HSE12s+SOC predicts that ZnAu$_{5}$Ba (I-4m2) (remark: doubtful) has a density of states N(E) averaged over approximately E$_{F}$ ± 0.2 eV of 0.374 states/eV per atom.

SCAN0 predicts that mercuric selenide (P3$_{2}$21) (-1.5% uniaxial strain along [1-100]) has a theoretical smallest direct gap of 2.905 eV. Measurements on unstrained HgSe (F-43m) find a band gap of 0.0 eV (zero-gap material).

GGA-PBEsol predicts that TiYNO$_{2}$ (I2$_{1}$2$_{1}$2$_{1}$) has an electron band mass of 0.75 m₀.

DFT-LDA gives bcc sulphur hexafluoride (Im-3m) (at 8 GPa) a mean atomic volume of 10 Å3/atom. When SF6 (C2/m) at ambient pressure is measured, the volume is 12.64 Å³/atom (diffraction).